At the DFT-r2SCAN level, Tl₂HgSiSe₄ (No. 121) shows a powder SHG coefficient of 11.3 pm/V, a maximum SHG coefficient d for parallel pump and harmonic polarizations of 15.5 pm/V and a Miller's rule coefficient Δ of 0.025 pm/V. According to r2SCAN+rVV10 and r2SCAN, PtS₂ (No. 166) has an electron Fröhlich parameter α_e of 0.077, an electron-polaron binding energy E_b of 3.2 meV, an electron polaron effective mass of 0.51 m_0, a hole–LO-phonon Fröhlich coupling α_h of 0.115, a polaron binding energy E_p (holes) of 4.7 meV and a hole-polaron mass m_pol of 1.0 m_0. According to r2SCAN + SOC, Ag₄HgGe₂S₇ (No. 9) (remark: The undoped crystal's own electrons and holes change the coefficient by 10 μV/K or more up to 10¹⁹ per cm³ at 900 K, and the second set's often at heavier doping and lower temperature too. Those values, of which some even have their sign reversed, hang on the gap, and on giving electrons and holes the same relaxation time. r2SCAN usually makes a gap too narrow. HSE06 gives these bands a gap of 1.62 eV) has an intrinsic conductivity per unit relaxation time (σ/τ) along the best-conducting principal axis at T = 600 K of 0.0011 ×10¹⁸ per Ω m s, an intrinsic conductivity per unit relaxation time (σ/τ) along the best-conducting principal axis at T = 900 K of 0.038 ×10¹⁸ per Ω m s, an intrinsic conductivity per relaxation time σ/τ at 600 K along the second most conductive axis of 0.00085 ×10¹⁸ per Ω m s, an intrinsic conductivity per relaxation time σ/τ at 900 K along the second most conductive axis of 0.029 ×10¹⁸ per Ω m s, an undoped electrical conductivity over relaxation time along the third principal axis at 600 K of 0.00085 ×10¹⁸ per Ω m s and an undoped electrical conductivity over relaxation time along the third principal axis at 900 K of 0.029 ×10¹⁸ per Ω m s. In experiments on Rb2ThF6 (P-62m), the volume is 17.29 Å³/atom (diffraction). According to DFT-r2SCAN, Rb₂ThF₆ (No. 189) has an average volume per atom of 17 Å3/atom. At the HSE06 + SOC level, As₂Te₂S (No. 166) shows a 600 K intrinsic carrier concentration of 1.4e+16 cm^-3 and a 900 K intrinsic carrier concentration of 4.9e+17 cm^-3. According to DFT-r2SCAN, monoclinic YNbO₄ has an axial strain ε_a (%) at a volume strain of 1% of 0.37, a Δb/b (%) per 1% ΔV/V of 0.44 and a % change in c per 1% change in cell volume of 0.29. At the DFT-r2SCAN level, Mg2GaSbN4 (Pmn21) shows a square root of the a-axis mean-square displacement of Mg at 298 K of 0.071 Å, an rms displacement of Mg along the b axis at 298 K of 0.069 Å, an rms displacement of Mg along c at 298 K of 0.076 Å, a square root of the a-axis mean-square displacement of Ga at 298 K of 0.062 Å, an rms displacement of Ga along the b axis at 298 K of 0.064 Å and an rms displacement of Ga along c at 298 K of 0.064 Å. At the HSE06 + SOC level, electron carriers in defect chalcopyrite CdAl₂Se₄ (No. 82) shows a thermopower at 300 K for a doping level of 1e+18 cm⁻³ of -298 μV/K, a thermopower at 300 K for a doping level of 1e+19 cm⁻³ of -124 μV/K and a thermopower at 300 K for a doping level of 1e+20 cm⁻³ of -33 μV/K. At the r2SCAN+U and HSE06 level, NiIn2GeO6 (R3) shows a wavenumber ν̃ of the most intense IR line of 461 cm-1, an I_IR of the strongest band of 2357 km/mol, a total integrated IR intensity of 6875 km/mol and a highest LO frequency of the IR-active modes of 678 cm-1. According to DFT-r2SCAN, BaCaAl₄O₈ (No. 44) (remark: signs depend on the cell's orientation) has a piezoelectric coefficient d15 of 3.5 pC/N, a piezoelectric coefficient d24 of 0.8 pC/N, a piezoelectric coefficient d31 of 1.7 pC/N, a piezoelectric coefficient d32 of 3.3 pC/N and a piezoelectric coefficient d33 of -9.5 pC/N. At the DFT-r2SCAN level, olivine-type Ca₂SiS₄ shows a one-dimensional root-mean-square displacement of silicon at 0 K of 4.9 pm, a one-dimensional root-mean-square displacement of silicon at 300 K of 9.7 pm, a one-dimensional root-mean-square displacement of sulfur at 0 K of 5.6 pm, a one-dimensional root-mean-square displacement of sulfur at 300 K of 11.1 pm, a one-dimensional root-mean-square displacement of calcium at 0 K of 5.6 pm and a one-dimensional root-mean-square displacement of calcium at 300 K of 11.9 pm. According to DFT-r2SCAN, YMgInS₄ (No. 74) (at 300 K) has an upper cut-off frequency enclosing 50% of the integrated spectral thermal conductivity κ(ω) of 41 cm-1 and an upper cut-off frequency enclosing 90% of the integrated spectral thermal conductivity κ(ω) of 108 cm-1.